Simulation summary

Formula; Symmetry; System; Theory; Result; observed
LaIrCu; Imma; -; r²SCAN+rVV10; D(E) averaged from about 0.2 eV below to about 0.2 eV above EF 0.460 states/eV per atom; -
Mn2CoGa; F-43m; +3.6% biaxial strain in the (001) plane; r²SCAN; lowest optical phonon frequency at Γ (imaginary shown as negative) 163.2 cm^-1; -
TiNbO₄; #65; -; HSE06; volume per atom 11.0 Å³ per atom; -
NiSn2; Fm-3m; -; SevenNet-0 (machine-learned potential); "polycrystalline longitudinal sound velocity 3.598 km/s; polycrystalline transverse sound velocity 1.532 km/s; ΘD (elastic) 187.5 K"; -
TiAgInSn; #47; constrained to the ZrAgInSn lattice; PBEsol; intrinsic resistivity at 300 K 26.2 μΩ cm; -
BaBi₂O₄; #166; -; revM06; computed Eg^dir 5.180 eV; -
Ta₃Ni; #123; -; r²SCAN; lowest optical phonon frequency at Γ (imaginary shown as negative) 104.5 cm^-1; -
ScAl2B6; P6/mmm; -; PET-OMat-S (machine-learned potential); formation energy -0.32 eV per atom; -
Pd₃FeCu₂; #123; -; PBEsol; net magnetization 0.64 Bohr magnetons per atom; -
Ag₃TiF₇; #160; -; PET-MAD-S 1.6+D3(BJ) (machine-learned potential); formation energy -2.30 eV per atom; -
NbAs; #109; -; HISS+SOC; volume per atom 17.1 Å³ per atom; volume 17.39 Å³/atom (diffraction)
Pt₂Pd₃Li; #123; -; HSE06; computed energy band gap 0.00 eV; -